Simulation summary

Calculations on Mg5Zn2Se3Te4 (R3m, No. 160) with DFT (PBEsol) yield a cell volume per atom of 28.7 A^3/atom. Calculations on SiSe2 (P21/c, No. 14) with DFT (r2SCAN) yield an electron effective mass m* of 0.93 m0. With LAK, we obtain for ordered In0.5Al0.5Te (Cm, No. 8) (uniaxial strain ∥ [100]: +3%) a theoretical band gap Eg of 0.97 eV. Calculations on C2H8MgN2O4S2 (P21/c, No. 14) (pressure: 4 GPa) with HSE06+D3 yield a lattice parameter a of 7.156 angstrom, a cell parameter along the b axis of 9.047 angstrom, a unit-cell edge length c of 6.291 angstrom, a density of 1.825 g/cc, a mean NN distance of 1.140 angstrom and a minimum first-shell coordination distance d_min of O of 0.973 angstrom. Experimentally, C2H8MgN2O4S2 (P21/c) has a = 7.869, c = 7.488 Å (diffraction, on the paper's own axes). Calculations on VMo3B4 (P-1, No. 2) with PET-OMAD-S (machine-learned potential) yield a speed of sound (shear waves, polycrystal) of 4.530 km/s and a Debye temperature derived from elastic moduli of 698.0 K. Calculations on Ca3Cd2AsP3 (Cm, No. 8) with DFT (r2SCAN) yield a mean distance d_avg of the 4 nearest atoms from the Cd site of 2.649 angstrom. Calculations on Mo2TiCrN4 (Imma, No. 74) with hybrid DFT (HSE06) (remark: doubtful) yield a magnetic moment per atom of 0.33 μB per atom. With DFT (PBEsol), we obtain for Cr3HfCN3 (P4/mmm, No. 123) a magnetic moment per atom of 0.92 μB per atom. With OFR2, we obtain for Ti3WCu2 (P4/mmm, No. 123) a formation energy of -0.05 eV atom⁻¹. With PET-OMat-S (machine-learned potential), we obtain for RhCu5 (C2/m, No. 12) a K0 of 156 GPa. With LDA (VWN)+SOC, we obtain for NbCo2Al (P4/mmm, No. 123) an electronic density of states near the Fermi level (within about 0.2 eV) of 0.748 states/eV per atom and a ⟨vF⟩ of 3.773 10⁵ m/s. With hybrid DFT (HSE06), we obtain for CsSrBi (P4/nmm, No. 129) (pressure: 3 GPa) an electron effective mass m* of 0.19 m0. Calculations on K2CdTiO4 (I-4, No. 82) (+3.38% shear deformation between [001] and [110]) with r2SCAN+D3(BJ)-ATM yield an electron effective mass m* of 0.71 m0. With DFT (PBEsol), we obtain for Cu2SnTe3 (Cmc21, No. 36) (+2% (001) biaxial strain) an electronic density of states near the Fermi level (within about 0.4 eV) of 0.369 states/eV per atom, a strain energy Es of 6.058 meV/atom and an average in-plane stress (tensile positive) of 1.827 GPa. Calculations on InTa3Bi5 (P6/mmm, No. 191) (-1% (10-10) biaxial strain) with DFT (r2SCAN) yield a cell volume per atom of 28.9 A^3/atom. Calculations on TiNbAlC (P-3m1, No. 164) with rSCAN yield a theoretical band gap Eg of 0.00 eV.